Simulation summary

formula; space group; system; experiment; functional; remark; result
NiFe; R-3m; -; NiFe (P4/mmm): volume 11.49 Å³/atom (diffraction); PET-OMat-S (machine-learned potential); -; atomic volume 11.2 A^3/atom
Ag2LiScCl6; Fm-3m; at 4.5 GPa; -; AM05; -; harmonic mean of the directional hole effective masses 1.206 m_e
GeSe; -; sheet; -; PBE; -; ionization potential (IP) 4.80 eV
TiCoNiAl; P4mm; -; -; SCAN; -; theoretical band-gap energy 0.00 eV
AgNi2Al; F-43m; external pressure of 12 GPa; -; LAK; -; theoretical band-gap energy 0.00 eV
TiPb2NbO6; Pmm2; -; -; MACE-MPA-0 (machine-learned potential); -; atomic volume 13.7 A^3/atom
KSc3VP4; P-43m; -; -; LDA; -; atomic volume 25.8 A^3/atom
CaMgCuS3; P-62m; -; -; PBE; doubtful; density of states N(E) averaged over approximately E_F ± 0.4 eV 0.508 states/eV per atom